{"formula": "Mo2V2S3Te5", "sg": "P3m1, No. 156", "case": "Sb dopant on a Mo site (site 1 of 2), 1 out of 6", "xc": "DFT-HSE06", "maximum local spin moment [μB]": 1.714}
{"formula": "Cs2NaUCl6", "sg": "Fm-3m, No. 225", "xc": "DFT-PBEsol", "maximum local spin moment [μB]": 2.620}
{"formula": "TiNbO4", "sg": "Pmma", "case": "neutral Nb vacancy, 24-atom cell", "xc": "DFT-r2SCAN", "remark": "doubtful", "maximum local spin moment [μB]": 0.382}
{"formula": "MnBiS2Cl", "sg": "Pnma, No. 62", "xc": "DFT-r2SCAN", "remark": "not the ground state", "maximum local spin moment [μB]": 4.513}
{"formula": "MnO2", "case": "thin (001)-oriented layer, film thickness ~10 Å", "xc": "BEEF-vdW", "remark": "not the ground state", "maximum local spin moment [μB]": 2.824}
{"formula": "K2PuCl6", "sg": "C2/m, No. 12", "xc": "DFT-r2SCAN", "maximum local spin moment [μB]": 4.332}
{"formula": "Cs2LiFeCl6", "case": "(110) film, about 14 Å thick, with F for the outermost Cl", "xc": "HISS", "maximum local spin moment [μB]": 4.237}
{"formula": "Ta4Mo", "case": "(001) film, about 8 Å thick ({100} on the underlying cubic axes), with Zr for the outermost Ta", "xc": "DFT (LDA)", "remark": "doubtful: a missing or small moment may come from starting with too little spin, or none", "maximum local spin moment [μB]": 0.001}
{"formula": "Fr2CuF5", "sg": "P4/mmm, No. 123", "xc": "DFT-PBEsol", "remark": "doubtful: a reported test of magnetic order or of stability may not show what is said of it", "maximum local spin moment [μB]": 0.525}
{"formula": "NiGaO3", "sg": "R-3", "case": "(001) surface, 8.8 Å film", "xc": "HSE03", "maximum local spin moment [μB]": 1.708}
{"formula": "Er2Sn2O7 pyrochlore", "xc": "DFT-r2SCAN", "maximum local spin moment [μB]": 2.915}
{"formula": "MnCl2Br2", "sg": "P-1", "xc": "rVV10", "maximum local spin moment [μB]": 2.715}
{"formula": "Cs2NiBr5", "sg": "I4mm, No. 107", "case": "(100) face, 11.3 Å thick film", "xc": "vdW-DF-C09", "maximum local spin moment [μB]": 0.686}
{"formula": "M-GdTaO4", "case": "(010) face, 16.5 Å thick film", "xc": "DFT-r2SCAN", "maximum local spin moment [μB]": 6.930}
{"formula": "NaCaCrH6", "sg": "F-43m", "xc": "rMS-RPBEl", "maximum local spin moment [μB]": 2.853}
{"formula": "CsFeGaF6", "sg": "P312, No. 149", "xc": "DFT-HSE06", "maximum local spin moment [μB]": 3.644}
{"formula": "Li2MgSi", "sg": "F-43m, No. 216", "case": "neutral Mg vacancy, calculated in a cell of 64 atoms", "xc": "r2SCAN0", "maximum local spin moment [μB]": 0.087}
{"formula": "CoC4N6", "sg": "Pnnm", "xc": "DFT-r2SCAN", "maximum local spin moment [μB]": 0.930, "experiment": "ordered moment 2.67 μB (for Co, neutron powder diffraction)"}
{"formula": "Ba3ZrFe2O9", "sg": "P-3m1, No. 164", "xc": "MS1", "remark": "doubtful: the moment doesn't fit the electron count, so bands are partly filled on this k-mesh", "maximum local spin moment [μB]": 2.106}
{"formula": "Ba2FeGe2O7", "sg": "P-42_1m, No. 113", "xc": "r2SCAN+rVV10", "maximum local spin moment [μB]": 3.439}
{"formula": "inverse trirutile Cr2WO6", "xc": "DFT-HSE06", "remark": "not the ground state", "maximum local spin moment [μB]": 2.595, "experiment": "ordered moment 2.14 μB (for Cr, 4.2 K)"}
{"formula": "CrMnSb2O8", "sg": "Cmmm, No. 65", "case": "(010) face, 9.9 Å thick film", "xc": "DFT-r2SCAN", "remark": "not the ground state", "maximum local spin moment [μB]": 3.474}
{"formula": "Hf2ZrS4Se2", "sg": "P-3m1, No. 164", "case": "neutral Zr interstitial, calculated in a cell of 36 atoms", "xc": "DFT (LDA)", "maximum local spin moment [μB]": 0.000}
{"formula": "PuOI", "sg": "P4/nmm, No. 129", "case": "nanosheet, 1L", "xc": "HSE12s", "maximum local spin moment [μB]": 4.966}